Simulation summary

DFT (PBEsol) gives Mo₅Ta (space group P2/m) (+2% uniaxial deformation along [100], cell otherwise fixed) (remark: doubtful: it relaxed to a cell whose proportions differ from the given one's by over 8%; without LO-TO splitting) a highest zone-center phonon frequency of 266 cm⁻¹. DFT (PBEsol) gives AlLa₂Si₂ (space group Immm) a resistivity at 300 K of 61 μΩ cm. r2SCANh gives ordered Ge₀.₅Si₀.₅C (space group P-6m2) (6 GPa) a calculated band gap of 1.8 eV. DFT (r2SCAN) predicts that Cd₃SnTe₄ (space group I-42m) has a calculated band gap of 0.9 eV. r2SCAN+D4+SOC gives AgRbS₂Zn (space group C2/c) a formation energy of -0.9 eV per atom. DFT (PBEsol) gives PbTe₂ (space group Pnnm) a calculated band gap of 0.2 eV. MS1 gives HfPtZr (space group P4/nmm) a volume of 19 Å³ per atom. DFT (r2SCAN) predicts that C4Nb7Mo (space group P3m1) has a formation energy of -0.6 eV per atom. DFT (PBEsol) gives I₆IrLiRb₂ (space group P-3m1) (4 GPa) a volume of 30 Å³ per atom. GFN1-xTB (tight binding) predicts that epsilon-Ti2N (space group P42/mnm) (+1.5% uniaxial strain along [110]) has a volume of 12 Å³ per atom. As measured, unstrained Ti2N (P42/mnm) has a volume of 12.37 Å³/atom (diffraction). BEEF-vdW gives Te2Se (space group P63mc) (at 6 GPa) a volume of 28 Å³ per atom. DFT (r2SCAN) predicts that WPtRu (space group P4/nmm) (on the lattice of WPtCu) (remark: doubtful) has a Drude plasma energy (along c) of 2.679 eV. DFT (PBEsol) predicts that LiOsPbTa (space group F-43m) has a bulk modulus of 175 GPa. hybrid DFT (HSE06) predicts that BMg₂ (space group P-3m1) has a lowest optical phonon at the zone centre (negative if imaginary) of 79.20 cm⁻¹. PET-OMat-S (machine-learned potential) predicts that Lu2PdAg (space group P4/mmm) has an elastic constant C44 of 37.35 GPa, a Poisson's ratio (Hill average) of 0.321, a longitudinal speed of sound in a polycrystal of 3.378 km/s, a transverse speed of sound in a polycrystal of 1.734 km/s and an elastic Debye temperature of 208.0 K. DFT (PBEsol) predicts that ordered In₀.₆Ga₀.₄As₀.₈Sb₀.₂ (space group R3m) (remark: without LO-TO splitting) has a highest zone-center phonon frequency of 251 cm⁻¹. PET-OMAD-S (machine-learned potential) predicts that AuCaCuLa (space group F-43m) has a bulk modulus of 58 GPa. DFT (PBEsol) gives Al3B3As4Sb2 (space group P3m1) (+1.5% biaxial strain in the (0001) plane) (remark: doubtful: the k-mesh, or the interpolation on it, may be too coarse) a volume of 20 Å³ per atom. LAK gives Sb₃Ti₂Zn (space group P-4m2) a density of states within about 0.2 eV of the Fermi level of 0.623 states/eV per atom. DFT (r2SCAN) predicts that ZrS (space group P4/nmm) (-1% biaxial strain in the (001) plane) has a density of states within about 0.2 eV of the Fermi level of 0.662 states/eV per atom, a mean Fermi velocity of 4.461 10⁵ m/s, an energy relative to the unstrained cell of 3.370 meV/atom and a mean in-plane stress, positive in tension of -2.805 GPa. HISS+SOC predicts that CSbTi₆ (space group R-3) has a density of states within about 0.2 eV of the Fermi level of 0.334 states/eV per atom. DFT (PBEsol) predicts that Bi₃CsMg₄ (space group P4/mmm) has an elastic constant C13 of 11.36 GPa, an elastic constant C33 of 29.18 GPa, an elastic constant C44 of 11.50 GPa, a Poisson's ratio (Hill average) of 0.232, a longitudinal speed of sound in a polycrystal of 2.740 km/s and a transverse speed of sound in a polycrystal of 1.619 km/s. DFT (r2SCAN) gives hexagonal close-packed Mg (ε_[11-20] = -3.6%, uniaxial) a density of states within about 0.2 eV of the Fermi level of 0.358 states/eV per atom, a mean Fermi velocity of 9.505 10⁵ m/s, a Drude plasma energy (mean over directions) of 7.364 eV, a resistivity times mean free path, ρλ (mean over directions) of 10.78 10⁻¹⁶ Ω m² and a uniaxial stress, positive in tension of -2.213 GPa. DFT (PBEsol) predicts that PtRh₂Sn (space group P4/mmm) has an elastic constant C13 of 195.7 GPa, an elastic constant C33 of 313.8 GPa, an elastic constant C44 of 132.0 GPa, a Drude plasma energy (mean over directions) of 4.777 eV, a Drude plasma energy (in the basal plane) of 4.594 eV and a Drude plasma energy (along c) of 5.123 eV. DFT (PBEsol) predicts that N₃TaTi₂ (space group R32) has a resistivity at 300 K of 29 μΩ cm. SevenNet-0 (machine-learned potential) gives Cu₂Pd (space group P-3m1) a volume of 13 Å³ per atom. DFT (r2SCAN) gives CuGaMg (space group P-62m) a density of states within about 0.2 eV of the Fermi level of 0.300 states/eV per atom. DFT (LDA) gives SnW (space group I4/mmm) a volume of 20 Å³ per atom. DFT (PBEsol) gives ordered PbHf₀.₅Ti₀.₅O₃ (space group R3) (remark: without LO-TO splitting) a highest zone-center phonon frequency of 662 cm⁻¹. DFT (r2SCAN) gives Li3BrCl2 (space group Imm2) a lattice constant a of 3.962 Å, a lattice constant b of 11.89 Å, a lattice constant c of 5.573 Å, a density of 2.171 g/cm³, a mean distance to the nearest neighbour of 2.393 Å and a mean distance from Cl to its 4 nearest neighbours of 2.377 Å. DFT (PBEsol) gives Cd₂Ga₂O₅ (space group R3m) (same cell size and shape as Cd₂In₂O₅) a calculated band gap of 0.0 eV. hybrid DFT (HSE06) gives Bi₂Ru₃Ti₂ (space group R3m) (same cell size and shape as Ti₂Ru₃Sb₂) a calculated band gap of 1.0 eV.